SrCu<sub>2</sub>Sb<sub>2</sub>(100) slab in P4/nmm, no. 129, film thickness 4.5 Å by PBE → calculated band gap 0.00 eV [experiment: bulk SrCu2Sb2 (P4/nmm): band gap 0 eV (a metal, no gap)]
Al<sub>6</sub>P<sub>4</sub>SbAs in Cm, no. 8 by HSE06@PBE → calculated band gap 1.75 eV
Ge<sub>3</sub>S<sub>2</sub>Se<sub>3</sub>Te, free-standing 2D crystal by HSE06 → calculated band gap 0.00 eV
MgZn<sub>3</sub>Te<sub>4</sub> in P-43m, no. 215 by HSE06@PBE → calculated band gap 2.04 eV [experiment: MgZn3Te4 (alloy, F-43m): band gap 2.4 eV (UV-vis-NIR transmittance)]
orthorhombic MgGeN2 in Pna21, (100) surface, 11.0 Å film by PBE → calculated band gap 1.38 eV [experiment: MgGeN2 (Pna21): band gap 4.28 eV (film, optical transmittance)]
GeTiO<sub>4</sub>(100) slab in Cmmm, no. 65, film thickness 6.5 Å by LDA → calculated band gap 2.27 eV
Au (gold), (111) slab, film thickness 21.2 Å by r2SCAN+D3(BJ) → calculated band gap 0.00 eV [experiment: bulk Au (Fm-3m): band gap 0 eV (a metal, no gap)]
YNbO<sub>4</sub> (yttrium niobate) in P2/c, no. 13, (001) slab, film thickness 7.9 Å by LDA → calculated band gap 3.49 eV [experiment: bulk YNbO4 (monoclinic fergusonite, C2/c): band gap 4.56 eV (powder, 300 K, diffuse reflectance)]
WMo<sub>2</sub>S<sub>6</sub> in Cm, no. 8 by LDA → calculated band gap 0.72 eV
Cd2AsPSe6 in R3, sheet, 4 layers by HSE06@PBE → calculated band gap 1.71 eV
HfSeTe in P3m1, no. 156 by LDA (VWN) → calculated band gap 0.00 eV
In3Al2P2As3 in R3m, (11-20) surface, 6.2 Å film by PBEsol → calculated band gap 0.47 eV